Computed values

formula & space group & case & method & result & experiment \\
\hline
MgCd$_{3}$SeTe$_{3}$ & P3m1 & ε_[11$\bar{2}$0] = +1.5%, uniaxial & PBEsol & energy relative to the unstrained structure 0.826 meV per atom; stress along the uniaxial loading direction (positive for tension) 0.544 GPa & - \\
H$_{4}$SnNCl$_{3}$ & R3 & external pressure of 4.5 GPa & r²SCAN+D3(BJ) & calculated E$_{g}$^dir 1.110 eV & - \\
Ba$_{3}$Sc$_{2}$Cu$_{2}$O$_{5}$S$_{2}$ & I4/mmm & - & GAM & average electronic part of the relative permittivity 5.449; long-wavelength index of refraction (isotropic average) 2.334; birefringence (n$_{e}$ − n$_{o}$) -0.081 & - \\
Y2CoAl3 & Cm & - & PET-OMat-S (machine-learned potential) & V/N 19.9 A^3/atom & - \\
CdCu & P$\bar{6}$m2 & - & PBEsol & V/N 15.7 A^3/atom & - \\
diiridium trioxide & R$\bar{3}$c & - & SCAN+rVV10 & ΔH$_{f}$ -0.47 eV per atom & - \\
PtNi$_{3}$Si$_{2}$ & P4mm & - & PBEsol & in-plane ρλ product 22.33 10⁻¹⁶ Ω m²; out-of-plane (c-axis) ρλ product 34.32 10⁻¹⁶ Ω m²; Poisson's ratio (Hill) 0.367; longitudinal sound velocity v$_{l}$ (polycrystalline) 5.564 km/s; shear sound speed (polycrystalline) 2.551 km/s; elastic-constant Debye temperature T$_{D}$ 374.8 K & - \\
lithium aluminum diselenide & I$\bar{4}$2d & - & HSE06 & calculated VBM–CBM gap 3.97 eV & LiAlSe2 (Pna21): band gap 3.6 eV (powder, optical band gap) \\